Computed values

Within rVV10, C8H4N2 (P2_1/c, monoclinic) (under 3 GPa pressure) is found to have a calculated minimum direct band gap of 2.697 eV. Within r2SCAN, BaAl2ZrO6 (P4/mmm, tetragonal) (under 10 GPa pressure) is found to have a calculated minimum direct band gap of 2.597 eV. Al4GeSb2Se (I-42m) (on the lattice of Ga4GeSb2Se) was studied in HSE06, where its calculated minimum direct band gap equals 1.377 eV. As measured, Xe (Fm-3m) has a band gap of 9.3 eV (exciton series limit in absorption and reflection). Within HISS, xenon (Im-3m, cubic) is found to have a calculated minimum direct band gap of 7.852 eV and a median ħω of optical transitions of 11.65 eV.